A neutral vacant silicon site in Cr3Si [Pm-3n] (supercell of 32 atoms) was studied in PBE, where its mean radial shift ⟨Δr⟩ of the defect's first neighbours (negative if inward) equals -0.054 Å and its largest host-atom relaxation distance equals 0.054 Å.
CuAl [R-3m] was studied in PET-OMat-S (machine-learned potential), where its mean atomic volume equals 13.6 Å³ per atom. When CuAl (C2/m) is measured, the volume is 14.03 Å³/atom (diffraction).
Within PBE, AlIn3P4 [P-43m] is found to have a transverse acoustic velocity v_T in polycrystalline form of 2.899 km s⁻¹ and a θ_D from elastic constants of 329.7 K.
A nanosheet of SnHfS2Se2 [C2/m] (2-layer) was studied in LDA, where its electronic DOS in a window of about ±0.2 eV centered on the Fermi energy equals 0.176 states/eV per atom.
the ordered Sc0.5In0.5N(11-20) surface [P3m1] (d_slab = 3.5 Å) was studied in PW91, where its calculated min. direct gap equals 1.662 eV.
Within LDA, silicon incorporated on the carbon sublattice in Hf3CN2 [P-3m1] (1-in-4 replacement) is found to have an electronic DOS in a window of about ±0.4 eV centered on the Fermi energy of 0.278 states/eV per atom.
Within AM05, the HfN(10-10) surface [P63/mmc] (d_slab = 5.5 Å) (remark: doubtful: it includes the strain energy of another functional's geometry) is found to have a specific surface energy of 2.34 J m⁻².
Within PBE, neutral oxygen in an interstitial position in MoTaTe4 [P-6m2] (supercell of 24 atoms) (remark: doubtful: the average over energy may be far from the value at the Fermi level itself, and can even change the other way) is found to have an electronic DOS in a window of about ±0.4 eV centered on the Fermi energy of 0.413 states/eV per atom.
Within PBE, the CoRh(10-11) surface [R-3m] (d_slab = 4.5 Å) is found to have a magnetic moment of 1.18 Bohr magnetons per atom.
InSn [Pm-3m] was studied in MS2, where its calculated energy gap equals 0.00 eV. Measurements on InSn (phase not stated) find a band gap of 0 eV (a metal, no gap).
Within r2SCAN, a nanosheet of ReMoS4 [C2/m] (2-layer) is found to have a WF of 4.51 eV.
Within PBEsol, a slab cut parallel to the (11-20) plane of InBP2 (thickness ≈ 7 Å, indices referred to the ordered cell) is found to have a unit-cell parameter a of 6.285 Å, a lattice parameter b of 6.607 Å, a ⟨d_NN⟩ of 2.082 Å and a height difference Δz between the highest and lowest atoms of 6.535 Å.
Within r2SCAN+D3(BJ)-ATM, antimony incorporated on the tungsten sublattice (site 2 of 2) in Mo2W2S7Se [Cm] (1-in-4 replacement) (remark: doubtful) is found to have a net spin magnetisation per cell of 0.125 μ_B and a highest spin magnetic moment among all atomic sites of 0.030 μ_B.
Within LDA, selenium incorporated on the nitrogen sublattice (site 2 of 4) in HfTi4CN4 [R3m] (with 25% selenium) is found to have an electronic DOS in a window of about ±0.4 eV centered on the Fermi energy of 0.435 states/eV per atom.
AuPd [R-3m] was studied in LDA (remark: doubtful), where its electronic DOS in a window of about ±0.4 eV centered on the Fermi energy equals 0.641 states/eV per atom.
The (001) surface of LiAgF4 [P21/c] (12.1 Å film) was studied in HSE06@PBE, where its calculated min. direct gap equals 2.681 eV.
The (100) surface of KIn2Ga2 [I4/mmm] (4.6 Å film) was studied in r2SCAN (remark: doubtful), where its electronic DOS in a window of about ±0.2 eV centered on the Fermi energy equals 0.462 states/eV per atom.
Within HSE06@PBE, the ilmenite-type MgGeO3(0001) surface [R-3] (d_slab = 13.9 Å) is found to have a calculated energy gap of 5.33 eV. Measurements on bulk MgGeO3 (Pbca) find an optical gap of 5.68 eV (polycrystal, 295 K, diffuse reflectance).
ordered Hf0.5Zr0.5N [P-6m2] was studied in PBEsol, where its bulk modulus K equals 275 GPa.
The (11-20) surface of GaAl3O6 [R-3] (4.8 Å film) was studied in PBEsol, where its ⟨d_NN⟩ equals 1.761 Å, its vertical distance between the film's topmost and bottommost nuclei equals 4.105 Å and its smallest interatomic separation equals 1.697 Å.
Within PBE+U, V substituting for Sn in SnGeO4 [P-421m] (12.5% V) is found to have a net spin magnetisation per cell of 1.001 μ_B and a highest spin magnetic moment among all atomic sites of 1.026 μ_B.
FeMn3Li4As4O16 [Pm] was studied in HSE06 (remark: not the ground state), where its magnetic moment equals 0.68 Bohr magnetons per atom.
Within PBEsol, the BaTe3(100) surface [P-421m] (d_slab = 11.9 Å) is found to have an ionization potential of 4.95 eV.
W substituting for Ta in TaNb2N3 [Amm2] (1 in 5) was studied in r2SCAN, where its unit-cell parameter a equals 2.876 Å, its lattice parameter b equals 2.944 Å, its unit-cell edge length c equals 15.30 Å, its average nearest-neighbor distance at the 6-coordinate dopant site equals 2.202 Å and its relative variation of the volume per atom equals -0.475 %.